Calculated properties

Task: estimate the DFT-HSE06 result for ThCa₂Na₂O₅ (No. 12).
Answer: computed E_g^dir 5.34 eV

Task: estimate the DFT-HSE06 result for Bi₃SmO₄Cl₄ (No. 25) (remark: 4f levels left out).
Answer: computed E_g^dir 3.79 eV

Q: What does DFT-HSE06 give for AuInTe2 (I-42d)?
A: The computed E_g^dir is 0.05 eV.

Task: estimate the DFT-HSE06 result for beta-TeO₃.
Answer: computed E_g^dir 3.05 eV

Q: What does DFT-HSE06 give for AgF₂ (No. 140)?
A: The computed E_g^dir is 2.03 eV and the density ρ is 5.36 g/cm^3.
Experimentally, AgF2 (Pbca) has a density of 5.942 g/cm³ (293 K). Experimentally, AgF2 (alpha-AgF2, Pbca) has a band gap of 2.2 eV (ceramic, spectroscopic ellipsometry).

Q: What does r2SCANh give for ordered SiSe₀.₅S₁.₅ (No. 22)?
A: The computed E_g^dir is 2.83 eV and the density ρ is 2.38 g/cm^3.

Task: estimate the r2SCAN+U result for Cr₃Ag₂K₂O₁₁ (No. 1) (nonmagnetic calculation).
Answer: computed E_g^dir 1.43 eV

Q: What does DFT-HSE06 give for BiK₅O₅ (No. 8)?
A: The computed E_g^dir is 2.72 eV.